When BiGdS3 (space group Pnma) is calculated with r2SCAN+rVV10, the energy separation to the next conduction band at the CBM is 0.15 eV, the minimum VB1–VB2 splitting over states near the VBM is 0.02 eV, the hole effective mass in the lightest direction is 0.53 m_e, the largest principal effective mass of holes is 5.56 m_e, the splitting between the spin-up and spin-down valence band maxima is 0.00 eV and the vertical energy spacing from the valence band edge to the next band below is 0.23 eV.
When Sr2SiS4 (space group P21/m) is calculated with DFT-r2SCAN, the energy separation to the next conduction band at the CBM is 0.46 eV, the minimum VB1–VB2 splitting over states near the VBM is 0.09 eV, the hole effective mass in the lightest direction is 0.57 m_e, the largest principal effective mass of holes is 23.3 m_e, the splitting between the spin-up and spin-down valence band maxima is 0.00 eV and the vertical energy spacing from the valence band edge to the next band below is 0.21 eV.
Experimentally, InP (P63mc) has a hole mass of 0.25 m_e (nanostructure, in the basal plane, magneto-photoluminescence up to 29 T). We ran r2SCAN+rVV10 on wurtzite indium monophosphide (space group P63mc) and found that its energy separation to the next conduction band at the CBM is 0.41 eV, its minimum VB1–VB2 splitting over states near the VBM is 0.00 eV, its hole effective mass in the lightest direction is 0.62 m_e, its largest principal effective mass of holes is 0.98 m_e, its splitting between the spin-up and spin-down valence band maxima is 0.00 eV and its vertical energy spacing from the valence band edge to the next band below is 0.00 eV.
We ran DFT-r2SCAN on BaThO3 (space group Pm-3m) and found that its energy separation to the next conduction band at the CBM is 0.00 eV, its minimum VB1–VB2 splitting over states near the VBM is 0.00 eV, its hole effective mass in the lightest direction is 0.73 m_e, its largest principal effective mass of holes is 0.73 m_e, its splitting between the spin-up and spin-down valence band maxima is 0.00 eV and its vertical energy spacing from the valence band edge to the next band below is 0.00 eV.
We ran DFT-r2SCAN on BeCd4S5 (space group I-4) and found that its energy separation to the next conduction band at the CBM is 2.97 eV, its minimum VB1–VB2 splitting over states near the VBM is 0.00 eV, its hole effective mass in the lightest direction is 0.97 m_e, its largest principal effective mass of holes is 1.08 m_e, its splitting between the spin-up and spin-down valence band maxima is 0.00 eV and its vertical energy spacing from the valence band edge to the next band below is 0.00 eV.
We ran DFT-r2SCAN on scheelite thorium orthogermanate and found that its energy separation to the next conduction band at the CBM is 0.90 eV, its minimum VB1–VB2 splitting over states near the VBM is 0.00 eV, its hole effective mass in the lightest direction is 2.76 m_e, its largest principal effective mass of holes is 4.69 m_e, its splitting between the spin-up and spin-down valence band maxima is 0.00 eV and its vertical energy spacing from the valence band edge to the next band below is 0.00 eV.
When HfZnN2 (space group P3m1) is calculated with r2SCAN+rVV10, the energy separation to the next conduction band at the CBM is 2.12 eV, the minimum VB1–VB2 splitting over states near the VBM is 0.00 eV, the hole effective mass in the lightest direction is 0.44 m_e, the largest principal effective mass of holes is 1.59 m_e, the splitting between the spin-up and spin-down valence band maxima is 0.00 eV and the vertical energy spacing from the valence band edge to the next band below is 0.00 eV.
When Sr2HgS3 (space group Fdd2) is calculated with DFT-r2SCAN, the energy separation to the next conduction band at the CBM is 0.50 eV, the minimum VB1–VB2 splitting over states near the VBM is 0.00 eV, the hole effective mass in the lightest direction is 0.71 m_e, the largest principal effective mass of holes is 1.62 m_e, the splitting between the spin-up and spin-down valence band maxima is 0.00 eV and the vertical energy spacing from the valence band edge to the next band below is 0.19 eV.
When monoclinic sodium metathioantimonite is calculated with DFT-r2SCAN, the energy separation to the next conduction band at the CBM is 0.10 eV, the minimum VB1–VB2 splitting over states near the VBM is 0.77 eV, the hole effective mass in the lightest direction is 0.28 m_e, the largest principal effective mass of holes is 0.88 m_e, the splitting between the spin-up and spin-down valence band maxima is 0.00 eV and the vertical energy spacing from the valence band edge to the next band below is 0.85 eV.
When LaAsO3 (space group P21/m) is calculated with r2SCAN+rVV10, the energy separation to the next conduction band at the CBM is 1.02 eV, the minimum VB1–VB2 splitting over states near the VBM is 0.11 eV, the hole effective mass in the lightest direction is 0.68 m_e, the largest principal effective mass of holes is 9.68 m_e, the splitting between the spin-up and spin-down valence band maxima is 0.00 eV and the vertical energy spacing from the valence band edge to the next band below is 0.64 eV.